Simulation summary

We ran PET-OMat-S (machine-learned potential) on a neutral H interstitial in ZrNbW2N4 [Pmm2] (32-atom cell, from the pure elements) and found that its formation energy E_f is 1.39 eV.

When the (10-10) surface of WZ InP (14.5 Å slab) is calculated with HSE03, the EA is 4.02 eV. As measured, InP (zinc blende, F-43m) has an electron affinity of 4.38 eV (300 K).

We ran GGA-PBEsol on a neutral Ga-on-Al antisite (Ga_{Al}) (site 2 of 2) in Ga3Al2P5 [Cm] (30-atom supercell, referenced to the pure elements) (remark: doubtful: it includes the strain energy of another functional's geometry) and found that its formation energy E_f is 0.35 eV.

When the (10-10) surface of HfZr2N3 [P-3m1] (8.3 Å film) is calculated with GGA-PBEsol, the average nearest-neighbor distance ⟨dNN⟩ is 2.140 Å, the distance between the top and bottom atomic planes of the slab is 7.032 Å and the smallest interatomic separation is 2.021 Å.

We ran r²SCAN on antifluorite K2O [Fm-3m] and found that its cell length a is 6.364 Å, its density ρ is 2.428 g/cc, its average nearest-neighbor distance ⟨dNN⟩ is 2.756 Å and its smallest interatomic separation is 2.756 Å. Experimentally, it has a = 6.41 Å (C1) and a density of 2.32 g/cm³ (CaF2 type).

We ran rev-vdW-DF2 on Ti2CTeSe [Cmcm] and found that its density ρ is 4.916 g/cc, its average nearest-neighbor distance ⟨dNN⟩ is 2.337 Å, its cell length a is 5.817 Å, its b is 12.50 Å, its c-axis length is 5.839 Å and its average distance between Te and its 4 nearest neighbours is 2.857 Å.

When Si5Ge3 [P-43m] is calculated with revPBE, the GH is 56.52 GPa, the E_VRH is 135.5 GPa, the mixing energy relative to Ge and Si in the Fd-3m structure is 27.33 meV per atom, the νH is 0.199, the hardness (Vickers, empirical estimate) is 8.535 GPa and the vL (polycrystal) is 6.671 km/s.

We ran PET-MAD-S 1.6+D3(BJ) (machine-learned potential) on In2Sc5N7 [C2/m] and found that its GH is 136.7 GPa, its E_VRH is 333.5 GPa, its highest Γ-point phonon frequency of the simulation cell is 651.2 cm^-1, its νH is 0.220, its vL (polycrystal) is 8.185 km/s and its transverse sound velocity vt of the polycrystalline aggregate is 4.903 km/s.

We ran DFT-LDA on the (11-20) surface of Ca2SbCl [P3m1] (6.9 Å film) and found that its calculated VBM–CBM gap is 0.87 eV.

We ran GGA-PBE on SnGeO4 [Pmn2_1] and found that its calculated largest gap near EF is 0.793 eV and its calculated energy of the lowest unoccupied state relative to the highest occupied state is 0.793 eV.

We ran PBE+D3(BJ) on Na3Li3CdBr8 [C2/m] (remark: doubtful: it includes the strain energy of another functional's geometry) and found that its mixing energy relative to Na6CdBr8 and Li6CdBr8 in the Fm-3m structure is 17.78 meV per atom.

We ran DFT-LDA on YSc3In2P5N [C2/m] and found that its density of states within about 0.4 eV of the Fermi energy is 0.212 states/eV per atom.

We ran GGA-PBE on the (010) surface of PtPdSi2 [Pmn2_1] (16.7 Å slab) and found that its vacuum work function is 4.84 eV.

We ran GGA-PBE on a Cd atom occupying an Al lattice site (Cd_{Al}) in D03 Fe3Al (1 of 8 replaced) and found that its cell length a is 5.776 Å, its average nearest-neighbor distance at the 8-coordinate dopant site is 2.578 Å and its volume change per atom is 2.100 %.

We ran GGA-PBE on a slab model of the (110) surface of CuSn4 (≈8 Å thick, Sn → Al substitution at the outermost Sn sites) and found that its vacuum work function is 3.97 eV.

We ran PBE+D3(BJ) on a free-standing 2D crystal of SnPtSe4 [C2/m] (2 layers thick) and found that its ionization energy is 5.33 eV.

When a sheet of W3S5Te [Cm] (1 layer) is calculated with PBE+D3(BJ) (remark: doubtful), the ionization energy is 5.04 eV.

When CdCl2 [R-3m] is calculated with PBE+D3(BJ), the atomic volume is 25.2 Å3/atom. In the lab, it shows a volume of 24.94 Å³/atom (diffraction).

When the (11-20) surface of GaBP2 [P3m1] (7.0 Å film) is calculated with optB88-vdW, the EA is 4.21 eV.

When Al2Ga2PAs2Sb [Cm] is calculated with HSEsol (remark: doubtful: it includes the strain energy of another functional's geometry), the mixing energy relative to Ga4PAs2Sb and Al4PAs2Sb in the Cm structure is 11.75 meV per atom.

When a slab model of the (001) surface of Ag (≈10 Å thick, Ag → In substitution at the outermost Ag sites) is calculated with WC, the density of states within about 0.2 eV of the Fermi energy is 0.412 states/eV per atom.

We ran PBE+D3(BJ) on a neutral Te-on-Se antisite in ZrSeTe [P-6m2] (24-atom cell, from the pure elements) and found that its formation energy E_f is 0.62 eV.

When the (11-20) surface of InScZnO4 [R3m] (5.1 Å slab) is calculated with PW91, the EA is 3.46 eV.

When a neutral Zr vacancy in ZrO2 [P42/nmc] (24-atom cell, Zr-rich) is calculated with GGA-PBE (remark: doubtful: it includes the strain energy of another functional's geometry), the formation energy E_f is 15.85 eV.